Compound & Symmetry & System & Functional & Calculated minimum direct band gap [eV] & lab value \\
\hline
BiSbTe₃ & R3m & - & HSE06+D3(BJ) & 0.315 & - \\
ordered Mg₀.₅Zn₀.₅O(110) surface & P4/mmm & 4.2 Å thin film & HSE06@PBE & 4.187 & Mg0.5Zn0.5O (alloy, P63mc): band gap = 4.5 eV (film) \\
ordered Sn₀.₅Ge₀.₅S₀.₅Se₁.₅ & Pm & - & HSE & 0.978 & - \\
CsCdBr3 & P63/mmc & (10-10) surface, 6.8 Å film & GGA-PBE & 3.193 & bulk CsCdBr3 (P63/mmc): optical gap = 4.1 eV (experimental value quoted from earlier work) \\